First-principles data

ZnK2RbCsP2 [R3m] / PET-OMat-S (machine-learned potential) (remark: without LO-TO splitting) / highest-frequency Γ mode without LO–TO splitting: 398 cm-1
VBi2CuO6 [C2/m], fixed CuBi2MnO6 cell / DFT-PBEsol (remark: doubtful; without LO-TO splitting) / highest-frequency Γ mode without LO–TO splitting: 649 cm-1
ZnCuY2P2O2 [P-4m2] / DFT-HSE06 (remark: without LO-TO splitting) / highest-frequency Γ mode without LO–TO splitting: 548 cm-1
Zn2PdNi2Ca [P-3m1] / DFT-HSE06 (remark: without LO-TO splitting) / highest-frequency Γ mode without LO–TO splitting: 233 cm-1
ordered In0.8Ga0.2Sb [I-4] / PET-OMat-S (machine-learned potential) (remark: without LO-TO splitting) / highest-frequency Γ mode without LO–TO splitting: 185 cm-1
ordered In0.5Al0.5P0.25Sb0.75 [P3m1], fixed In2Ga2PSb3 cell / PET-MAD-S 1.6 (machine-learned potential) (remark: without LO-TO splitting) / highest-frequency Γ mode without LO–TO splitting: 407 cm-1
Al2Ni3PdTi2 [P-4m2], +4.5% shear deformation between [001] and [100] / PET-OMat-S (machine-learned potential) (remark: without LO-TO splitting) / highest-frequency Γ mode without LO–TO splitting: 345 cm-1
SnCdAu2SeTe3 [Cm] / DFT-PBEsol (remark: without LO-TO splitting) / highest-frequency Γ mode without LO–TO splitting: 189 cm-1
ordered GeS0.5SeTe0.5 [P3m1], fixed Pt2SSe2Te cell / rVV10 (remark: without LO-TO splitting) / highest-frequency Γ mode without LO–TO splitting: 232 cm-1
CoMo4Si [I422] / MACE-MPA-0 (machine-learned potential) (remark: without LO-TO splitting) / highest-frequency Γ mode without LO–TO splitting: 375 cm-1
Al2ZnSe4 [I-42m], (110) plane strained biaxially by -1% / DFT-r2SCAN (remark: without LO-TO splitting) / highest-frequency Γ mode without LO–TO splitting: 412 cm-1
GaTa2 [P6_3/mmc] / DFT-PBEsol (remark: without LO-TO splitting) / highest-frequency Γ mode without LO–TO splitting: 233 cm-1
La4PAsBiSb [P2/m] / DFT-PBEsol (remark: without LO-TO splitting) / highest-frequency Γ mode without LO–TO splitting: 209 cm-1
HfTeCl2 [R3m] / PET-MAD-S 1.6 (machine-learned potential) (remark: without LO-TO splitting) / highest-frequency Γ mode without LO–TO splitting: 328 cm-1
BaAl2O4 [Ama2], +1% biaxial strain in the (001) plane / DFT-r2SCAN (remark: without LO-TO splitting) / highest-frequency Γ mode without LO–TO splitting: 930 cm-1
SrCdAsI [R-3m] / HSE06+D3(BJ) (remark: without LO-TO splitting) / highest-frequency Γ mode without LO–TO splitting: 192 cm-1
Zn2CdTe3 [P3m1], at p = 1.5 GPa / DFT-r2SCAN (remark: without LO-TO splitting) / highest-frequency Γ mode without LO–TO splitting: 193 cm-1
GaPtSrBa [R3m] / MACE-MPA-0 (machine-learned potential) (remark: without LO-TO splitting) / highest-frequency Γ mode without LO–TO splitting: 152 cm-1
Al2B [P-3m1] / rVV10 (remark: without LO-TO splitting) / highest-frequency Γ mode without LO–TO splitting: 579 cm-1
Ca2BaP2 [P-3m1] / DFT-r2SCAN (remark: without LO-TO splitting) / highest-frequency Γ mode without LO–TO splitting: 248 cm-1
Ag2Ti [P6/mmm] / DFT-PBEsol (remark: without LO-TO splitting) / highest-frequency Γ mode without LO–TO splitting: 199 cm-1
chalcopyrite InCuS2 [I-42d], (001) plane strained biaxially by +1.5% / DFT-PBEsol (remark: without LO-TO splitting) / highest-frequency Γ mode without LO–TO splitting: 313 cm-1 [expt.: unstrained InCuS2 (I-42d): highest zone-centre phonon 328 cm⁻¹ (infrared spectroscopy)]
ordered Ge0.375Si0.625 [R3m], fixed Sn3Si5 cell / DFT-PBEsol (remark: without LO-TO splitting) / highest-frequency Γ mode without LO–TO splitting: 396 cm-1
Ba3La [Pmm2] / DFT-PBEsol (remark: without LO-TO splitting) / highest-frequency Γ mode without LO–TO splitting: 87 cm-1